TiMo2S8 (P-3m1), at a pressure of 2 GPa / r²SCAN+D3(BJ) / average volume per atom 21.9 Å³/atom
Ba2IrO6 (Fm-3m), +4.5% biaxial strain in the (110) plane / HSE06 (remark: doubtful: the cell isn't fully relaxed) / average volume per atom 16.0 Å³/atom
Sc2OsNi (P4/mmm) / HSE06 / enthalpy of formation -0.57 eV atom⁻¹
CdSnF6 (R-3) / LDA / average volume per atom 13.4 Å³/atom [experiment: volume = 15.06 Å³/atom (diffraction)]
pilsenite (Bi4Te3) / GFN1-xTB (tight binding) / average volume per atom 31.4 Å³/atom [experiment: volume = 34.22 Å³/atom (diffraction)]
ordered In0.6Ga0.4Sb0.4As0.6 (Cm) / mBJ / computed direct band gap 0.402 eV
TiCu3 (Pm-3m) / optB88-vdW (remark: doubtful) / C11 124.9 GPa
Ba2CuAg3O4 (C2/m), (001) in-plane biaxial strain of +1.2% / PBEsol / harmonic mean of the directional hole effective masses 0.703 m0 / energy difference ΔE with respect to the unstrained lattice 1.346 meV per atom / average in-plane normal stress (+ tensile, − compressive) 1.165 GPa